{"formula": "Ti8Ru3Ag", "sg": "P4/mmm", "xc": "LDA", "theoretical energy gap [eV]": 0.00}
{"formula": "Mn2S3", "sg": "R-3c", "case": "at 6 GPa", "xc": "LDA", "theoretical energy gap [eV]": 0.00}
{"formula": "NaNbWO6", "sg": "P-421m", "xc": "r²SCAN", "theoretical energy gap [eV]": 2.81}
{"formula": "Sc3RhGaAl2SnGe", "sg": "Pm", "xc": "rev-vdW-DF2", "theoretical energy gap [eV]": 0.00}
{"formula": "LaCe2Fe3Ge9", "sg": "Fmm2", "case": "ε_biax = +1% in the (001) plane", "xc": "HSE", "theoretical energy gap [eV]": 0.00}
{"formula": "YCu4Al2", "sg": "I4/mmm", "case": "ε_biax = -3.6% in the (001) plane", "xc": "GGA-PBEsol", "theoretical energy gap [eV]": 0.00}
{"formula": "Ti3Pd4", "sg": "I4/mmm", "xc": "GAM", "theoretical energy gap [eV]": 0.00}
{"formula": "Ag2PbSiO4", "sg": "I-4", "case": "at 12 GPa", "xc": "GW (G0W0 from PBEsol)", "theoretical energy gap [eV]": 1.96}
{"formula": "Rb2MnCl6", "sg": "Fm-3m", "case": "spins parallel", "xc": "LDA", "theoretical energy gap [eV]": 0.99}
{"formula": "LaLuAsBi", "sg": "R3m", "case": "at the lattice parameters of LaLuSbBi", "xc": "r²SCAN", "theoretical energy gap [eV]": 0.00}
{"formula": "D024 TiPt3", "sg": "P6_3/mmc", "case": "+1.5% (10-10) biaxial strain, out-of-plane dimension fixed", "xc": "r²SCAN", "theoretical energy gap [eV]": 0.00}
{"formula": "AlBNSb", "sg": "P3m1", "case": "at 6 GPa", "xc": "LDA", "theoretical energy gap [eV]": 0.00}
{"formula": "CaFeSn", "sg": "P4/nmm", "xc": "LDA", "remark": "doubtful: it relaxed to a cell whose proportions differ from the given one's by over 8%", "theoretical energy gap [eV]": 0.00}
{"formula": "Sr2HFBr2", "sg": "P-4m2", "xc": "HSE", "theoretical energy gap [eV]": 5.24}
{"formula": "Ba3Bi2As4", "sg": "C2/c", "case": "at the lattice parameters of Ba3Bi2P4", "xc": "LC-ωPBE", "remark": "doubtful: the k-points may have missed a band edge, or a crossing of bands", "theoretical energy gap [eV]": 4.58}
{"formula": "Cr2AgSe4", "sg": "Fd-3m", "case": "AFM ↑↑↓↓", "xc": "r²SCAN", "theoretical energy gap [eV]": 0.00}
{"formula": "TiNiAl3", "sg": "P3m1", "case": "at the lattice parameters of TiAgAl3", "xc": "HSE", "theoretical energy gap [eV]": 0.00}
{"formula": "MgHfPtZn", "sg": "P42/mmc", "case": "+2.4% biaxial strain in the (001) plane", "xc": "HSEsol+SOC", "theoretical energy gap [eV]": 0.00}
{"formula": "NbPt3S8", "sg": "P-3m1", "case": "ε_biax = +2.4% in the (0001) plane", "xc": "PBEsol+DMFT", "theoretical energy gap [eV]": 0.00}
{"formula": "CF2OS", "sg": "P21/c", "xc": "r2SCAN+D3(BJ)", "theoretical energy gap [eV]": 3.65}
{"formula": "InGa3BP5", "sg": "R3m", "case": "-2.25% (11-20) biaxial strain, out-of-plane dimension fixed", "xc": "LDA", "remark": "doubtful: the gap is so narrow that the bands may be crossed or inverted", "theoretical energy gap [eV]": 0.11}
{"formula": "Ti4CoAl3", "sg": "Cm", "xc": "r²SCAN", "theoretical energy gap [eV]": 0.00}
{"formula": "C28H18N2O2", "sg": "P2_1/c", "case": "at 6 GPa", "xc": "MN15", "theoretical energy gap [eV]": 2.04, "measured": "C28H18N2O2 (P21/c): optical gap = 1.7 eV (film, UV-vis absorption edge)"}
{"formula": "BaAg4Sb2", "sg": "R-3m", "xc": "GGA-PBEsol", "theoretical energy gap [eV]": 0.00}
{"formula": "Mn2CoAl", "sg": "F-43m", "case": "ε_biax = +1.5% in the (110) plane", "xc": "GGA-PBEsol", "remark": "doubtful", "theoretical energy gap [eV]": 0.00}
{"formula": "HfZrNbSb", "sg": "I4/mmm", "case": "at the lattice parameters of ZrTiNbSb", "xc": "WC", "theoretical energy gap [eV]": 0.00}
{"formula": "SiGe2", "sg": "Fddd", "xc": "GGA-PBEsol", "theoretical energy gap [eV]": 0.00}
{"formula": "NbMoCo3Al3", "sg": "Pmm2", "xc": "LDA", "theoretical energy gap [eV]": 0.00}
{"formula": "Mn4GaC2As", "sg": "P-6m2", "case": "at 3 GPa", "xc": "SCAN", "theoretical energy gap [eV]": 0.00}
{"formula": "ordered Sc0.5Al0.5N", "sg": "Cm", "xc": "B3LYP", "theoretical energy gap [eV]": 2.15}
{"formula": "ScIn3S6", "sg": "R-3", "xc": "HSE", "theoretical energy gap [eV]": 2.19}
{"formula": "Zn3CuO", "sg": "Pm-3m", "case": "on the lattice of Ni3CuO", "xc": "HSE", "theoretical energy gap [eV]": 0.00}